## Be₃O(CN₂)₂ [I4̄m2]
r2SCAN results
volume per atom: 9 Å^3/atom

## KAuSe₂ [P4/mbm]
HSE06 results
volume per atom: 29 Å^3/atom
experimental value: volume = 27.16 Å³/atom (diffraction)

## Mg₂HgF₆ [Pbcn]
r2SCAN results
volume per atom: 12 Å^3/atom

## BaIr2 [Fd-3m]
r2SCAN results
volume per atom: 20 Å^3/atom

## CsAgCl2 [Cccm]
r2SCAN results
volume per atom: 32 Å^3/atom
experimental value: CsAgCl2 (Cmcm): volume = 29.84 Å³/atom (diffraction)

## Rb2Hf(BO3)2 [R-3m]
r2SCAN results
volume per atom: 14 Å^3/atom

## RhPd [P-3m1]
r2SCAN results
volume per atom: 15 Å^3/atom

## WHBr₂ [Cmcm]
r2SCAN+U+rVV10 results
volume per atom: 24 Å^3/atom

## FeNi₃Al₂Si₂ [P2₁]
r2SCAN results
volume per atom: 11 Å^3/atom

## Li₄NiFe₃O₈ [C2/m]
r2SCAN results
volume per atom: 9 Å^3/atom

## KFeO₂ [Fd3̄m]
r2SCAN+U results
volume per atom: 19 Å^3/atom
experimental value: KFeO2 (Pbca): volume = 15.55 Å³/atom (diffraction)

## NaUN2 [R-3m]
PBE results
volume per atom: 15 Å^3/atom

## KSnAs [P6₃mc]
PBE results
volume per atom: 33 Å^3/atom
experimental value: volume = 31.13 Å³/atom (diffraction)

## CsCrF₃ [I4/mcm]
r2SCAN+rVV10 results
volume per atom: 16 Å^3/atom

## CoUO4 [Imma]
r2SCAN+U results
volume per atom: 12 Å^3/atom
experimental value: volume = 12.23 Å³/atom (diffraction)

## Cs₃SrTlPb₃ [P2₁/m]
r2SCAN results
volume per atom: 48 Å^3/atom

## LiClO₄ [I4̄2m]
r2SCAN+rVV10 results
volume per atom: 11 Å^3/atom
experimental value: LiClO4 (Pnma): volume = 12.05 Å³/atom (diffraction)

## GaTaO₄ [P2₁]
HSEsol results
volume per atom: 10 Å^3/atom

## AgZnPS₄ [I4̄]
PBE results
volume per atom: 21 Å^3/atom
experimental value: AgZnPS4 (Pna21): volume = 20.59 Å³/atom (diffraction)

## La₂CI₂ [R3̄m]
r2SCAN+D4 results
volume per atom: 32 Å^3/atom

## flinkite (Mn₃(AsO₄)(OH)₄)
r2SCAN+U results
volume per atom: 10 Å^3/atom
experimental value: volume = 10.31 Å³/atom (293 K, diffraction)

## Cs2PtBr6 [Fm-3m]
PBE results
volume per atom: 38 Å^3/atom

## Cs2AuP [Cmcm]
r2SCAN results
volume per atom: 35 Å^3/atom

## AgPd₂F₆ [P4₂/mnm]
r2SCAN results
volume per atom: 14 Å^3/atom